DFT results

| Compound | Symmetry | Case | Functional | Average volume per atom [A^3/atom] | experiment |
|---|---|---|---|---|---|
| LaCoIn2Bi | P4/mmm | - | HSEsol | 24.6 | - |
| ramsdellite titania | - | - | HSE06 hybrid DFT | 11.4 | volume = 11.43 Å³/atom (diffraction) |
| RhAl4 | I4/m | - | BEEF-vdW | 15.0 | - |
| Lu2MnNi2 | Immm | - | r2SCAN meta-GGA | 17.7 | - |
| Ir2PtNi | I-4m2 | - | HSE06 hybrid DFT | 13.4 | - |
| Janus SnSeS | P3m1 | superlattice with a 1 + 1 repeat | r2SCAN+D3(BJ) | 24.6 | - |
| MgAsP | C222 | superlattice with a 2 + 2 repeat | HSE06 hybrid DFT | 22.7 | - |
| CoPtNiSi3 | R3m | - | DFT (PBEsol) | 13.4 | - |
| PtMg3 | Pm-3m | - | EAM (force field) | 19.9 | PtMg3 (P63/mmc): volume = 18.87 Å³/atom (diffraction) |
| YCoFeSiGe | P-4m2 | 1 + 1 superlattice | DFT (PBEsol) | 14.9 | - |
| Ba2Sr2Pt2AuZn | P-6m2 | superlattice with a 2 + 2 repeat | r2SCAN meta-GGA | 36.9 | - |
| HfScNb2 | Cmm2 | - | r2SCAN meta-GGA | 20.5 | - |
| TaTiW2 | Pmma | superlattice with a 4 + 4 repeat | DFT (PBEsol) | 16.0 | - |
| ZrAuGa | P63/mmc | - | LAK | 19.0 | - |
| L10 VIr | - | - | SOGGA | 13.4 | volume = 13.79 Å³/atom (diffraction) |
| Ba2Sr2AgAuO4F2 | Cm | superlattice with a 2 + 2 repeat | SevenNet-l3i5 (machine-learned potential) | 21.6 | - |
| SrAuZn | Pnma | - | HSE06 hybrid DFT | 24.4 | - |
| Ba4Cu3Ag3 | P2/m | 1 + 1 superlattice | PET-OMat-S (machine-learned potential) | 32.1 | - |
| AuO | C2/m | - | r2SCAN+D3(BJ) | 15.1 | - |
| YLu | P-6m2 | superlattice with a 1 + 1 repeat | HSE06 hybrid DFT | 32.1 | - |
| AgAsS | Pnma | - | SG4 | 22.6 | - |
| V5Ru | Cmmm | - | r2SCAN meta-GGA | 13.1 | - |
| HfTi6In | P-6m2 | - | r2SCAN meta-GGA | 18.4 | - |
| TiPdAu | Cmmm | superlattice with a 1 + 1 repeat | SevenNet-0 (machine-learned potential) | 16.5 | - |